Calculated properties

crystal & symmetry & system & functional & remark & result & lab value \\
\hline
Zr₃N₂(112̄0) & R3m & 9.6-Å-thick slab & r2SCAN & - & average DOS within approximately ±0.2 eV of the Fermi level 0.653 states/eV per atom & - \\
Zn2Cr3O8 & C2/m & (100) surface, 4.7 Å film & HSE06 & doubtful & EA 4.81 eV & - \\
Pt₄Pd₄Bi(100) & I4/mmm & 16.9-Å-thick slab & rev-vdW-DF2 & - & calculated band gap 0.00 eV & - \\
ordered Mg₀.₅Hg₀.₅Se(010) & Cm & 6.4-Å-thick slab & r2SCAN & - & EA 4.02 eV & - \\
HfGaAl(100) & P4/nmm & 7.7-Å-thick slab & r2SCAN & - & average DOS within approximately ±0.2 eV of the Fermi level 0.522 states/eV per atom & - \\
MgMoF₆ & C2/m & - & r2SCAN+D3(BJ)-ATM & - & harmonic average of the effective mass of holes over crystal directions 6.545 mₑ; largest atomic spin magnetic moment 1.262 Bohr magnetons & - \\
ordered InP₀.₈As₀.₂ & I4̄ & V_In⁰ center (next to 1 As and 3 P), cell size N_atoms = 30 & HSE06 & doubtful: the k-mesh, or the interpolation on it, may be too coarse & calculated max. energy gap near EF 0.458 eV; M_tot per cell 3 Bohr magnetons; largest atomic spin magnetic moment 0.291 Bohr magnetons & - \\
Ru₅Pt₄(110) & I4/mmm & 11.5-Å-thick slab & optB88-vdW & - & average DOS within approximately ±0.2 eV of the Fermi level 1.070 states/eV per atom & - \\
Ba6RhPd2Au & R3 & neutral Pd interstitial, 30-atom cell, from the pure elements & PBEsol & - & formation enthalpy -0.49 eV & - \\
TiWB2 & Amm2 & neutral W vacancy, 28-atom cell, from the pure elements & r2SCAN & - & formation enthalpy 4.18 eV & - \\
BaMgS2O8 & R-3 & neutral Ba vacancy, 48-atom cell & DD-PBE0 & doubtful: the k-mesh, or the interpolation on it, may be too coarse & calculated energy of the lowest unoccupied state relative to the highest occupied state 0.971 eV & - \\
CdI2-type SiS₂ & - & - & LDA & - & volume per atom 17.4 A^3/atom & SiS2 (I-42d): volume 21.34 Å³/atom (diffraction) \\